With DFT-r2SCAN, we obtain for the (010) facet of CaMg5Ga2 [Immm, orthorhombic] (d_slab = 12.6 Å) a mean nearest-neighbour (NN) spacing of 2.824 angstrom, a slab thickness d between the centres of the outermost atoms of 11.32 angstrom and a minimum nearest-neighbour distance of 2.740 angstrom.
Calculations on Mo at the Ti position in rhombohedral BTO (1 of 7 replaced) with DFT-r2SCAN yield a ΔE_sub of 4.24 eV.
Calculations on Mg substituting for Be in BeSiP2 [I-42d] (1 in 16) with DFT-HSE06 yield a theoretical widest DOS gap near the Fermi level E_F of 1.850 eV and a theoretical ε(lowest unoccupied) − ε(highest occupied) of 1.850 eV.
With optB88-vdW, we obtain for the (11-20) facet of RuCu2Al6 [P-3m1, trigonal] (d_slab = 8.1 Å) a work function of 4.54 eV.
With DFT-PBEsol, we obtain for the (11-20) facet of ordered YTe0.5S0.5 [R3m, rhombohedral] (d_slab = 5.9 Å) a surface energy γ of 1.07 J/m^2.
With DFT-HSE06, we obtain for Fe2Co5Si [Pbam] a density of electronic states g(E) within roughly 0.4 eV on either side of the Fermi level of 0.311 states/eV per atom, a spin polarisation in the vicinity of the Fermi level of -27.13 % and a maximum local spin moment of 3.235 μB.
With DFT-HSE06, we obtain for Cr at the Si position in CaIrO3-type magnesium metasilicate (25% Cr substitution) a lattice parameter along the a axis of 2.720 angstrom, a b lattice parameter of 9.121 angstrom, a lattice constant c of 6.718 angstrom, a doped-site bond distance d_avg, averaged over the 6 nearest neighbours of 1.891 angstrom and a ΔV/V (per-atom volumes) of 3.020 %.
Calculations on Ta3Re3S11Cl [P1, triclinic] (closely spaced impurity pair) with optB88-vdW (remark: doubtful: the average over energy may be far from the value at the Fermi level itself, and can even change the other way) yield a density of electronic states g(E) within roughly 0.4 eV on either side of the Fermi level of 0.295 states/eV per atom.
Calculations on Cd substituting for Ga (site 2 of 2) in InGa3As2Sb2 [C2] (1 in 12) with DFT-PBEsol yield a ΔE_sub of 0.71 eV.
With HLE16, we obtain for MgCo2V2O8 [C2/m, monoclinic] a maximum local spin moment of 2.583 μB.
With DFT-r2SCAN, we obtain for Sb substituting for Sn (next to 12 Nb) in Ta2Nb10Sn3As [Pmmm] (1 in 6) a density of electronic states g(E) within roughly 0.4 eV on either side of the Fermi level of 0.895 states/eV per atom.
Calculations on a neutral Sr interstitial in Sr2In2Al [C2/m, monoclinic] (30-atom supercell, elemental reference states) with SOGGA11 (remark: doubtful: it includes the strain energy of another functional's geometry) yield an energy of formation of 2.60 eV.
With DFT-PBEsol, we obtain for Ga3Al2As3Sb2 [Cm, monoclinic] a theoretical electronic band gap of 0.61 eV.
Calculations on aluminum monoselenide (AlSe) [Cm, monoclinic] with vdW-DF2 yield a bulk elastic modulus of 26 GPa.
Calculations on a two-dimensional (2D) nanosheet of ordered Hf0.75Ti0.25Se2 [P2/m, monoclinic] (1-layer) with rVV10 yield an E_vac − E_VBM of 5.54 eV.
With DFT (LDA), we obtain for a neutral La vacancy (next to 6 Te) in La4PoTe3 [Pm-3m] (32-atom cell, from the pure elements) (remark: doubtful) an energy of formation of 1.93 eV.
Calculations on Si at the Ga position (site 1 of 4) in Ga4AlP3As2 [R3m, rhombohedral] (1 of 16 replaced) with DFT-r2SCAN yield a ΔE_sub of 1.67 eV.
Calculations on the (100) surface of Mn2AlSi [I4/mmm] (5.6 Å film) with DFT-HSE06 yield a density of electronic states g(E) within roughly 0.2 eV on either side of the Fermi level of 0.210 states/eV per atom, a spin polarisation in the vicinity of the Fermi level of -7.36 % and a maximum local spin moment of 3.942 μB.
Calculations on YAg [R-3m, rhombohedral] with DFT-r2SCAN yield a volume per atom of 23.8 Å3/atom. In experiments on YAg (Pm-3m), the volume is 23.70 Å³/atom (diffraction).
Calculations on the (110) facet of Rb2TcCl2I4 [C2/m, monoclinic] (d_slab = 6.1 Å) with DFT-PBEsol yield a surface energy γ of 0.07 J/m^2.
Calculations on a slab cut parallel to the (001) plane of thorium monocarbide (ThC) (slab thickness of about 8 Å) with DFT-PBEsol yield a lattice parameter along the a axis of 3.743 angstrom, a mean nearest-neighbour (NN) spacing of 2.522 angstrom and a geometric thickness (center to center of the outermost atoms) of 5.161 angstrom.
Calculations on Ti3Ag3S8 [R-3m] with PET-MAD-S 1.6 (machine-learned potential) yield a formation enthalpy of -1.01 eV per atom.
With DFT-HSE06, we obtain for the (10-10) facet of K2Mg2Si2O7 [P-31m, trigonal] (d_slab = 13.2 Å) a surface energy γ of 0.69 J/m^2.
With DFT-PBEsol, we obtain for the (100) surface of Sr2CdO3 [Immm] (10.6 Å film) a conduction band minimum below the vacuum level of 2.89 eV.
With DFT-r2SCAN, we obtain for W at the Ta position (site 2 of 2) in TaSi2C3 [Cm, monoclinic] (1 of 6 replaced) a lattice parameter along the a axis of 12.04 angstrom, a b lattice parameter of 3.165 angstrom, a lattice constant c of 7.649 angstrom, a doped-site bond distance d_avg, averaged over the 4 nearest neighbours of 2.056 angstrom and a ΔV/V (per-atom volumes) of -0.653 %.
Calculations on Ti3Cr2C2N3 [R-3m, rhombohedral] with DFT-r2SCAN yield a lattice parameter along the a axis of 3.015 angstrom and a lattice constant c of 36.03 angstrom.
With DFT-HSE06, we obtain for Pt6Al7InSi [P1, triclinic] a theoretical electronic band gap of 0.00 eV.
With mTASK, we obtain for Au at the Pd position in L12 FePd3 (1 of 24 replaced) a density of electronic states g(E) within roughly 0.4 eV on either side of the Fermi level of 0.574 states/eV per atom, a spin polarisation in the vicinity of the Fermi level of -34.57 % and a maximum local spin moment of 3.741 μB.
Calculations on LaAg2Si2 [I4/mmm, tetragonal] with DFT (LDA) yield a volume per atom of 18.6 Å3/atom. In the lab, it shows a volume of 19.63 Å³/atom (diffraction).
Calculations on a neutral vacant Zr site in ordered ZrBr2.5Cl0.5 [Amm2, orthorhombic] (32-atom supercell, elemental reference states) with DFT (LDA) (remark: doubtful: it includes the strain energy of another functional's geometry) yield an energy of formation of 1.83 eV.
Calculations on a neutral C vacancy (site 1 of 2) in ZrNb2C3 [Immm] (30-atom cell) with DFT-r2SCAN yield a density of electronic states g(E) within roughly 0.4 eV on either side of the Fermi level of 0.301 states/eV per atom.
Calculations on Sn at the In position in Cu3Au-type Ni3In (1 of 8 replaced) with DFT-r2SCAN yield a density of electronic states g(E) within roughly 0.4 eV on either side of the Fermi level of 0.758 states/eV per atom, a spin polarisation in the vicinity of the Fermi level of -47.47 %, a total magnetic moment per cell of 6.329 μB and a maximum local spin moment of 0.319 μB.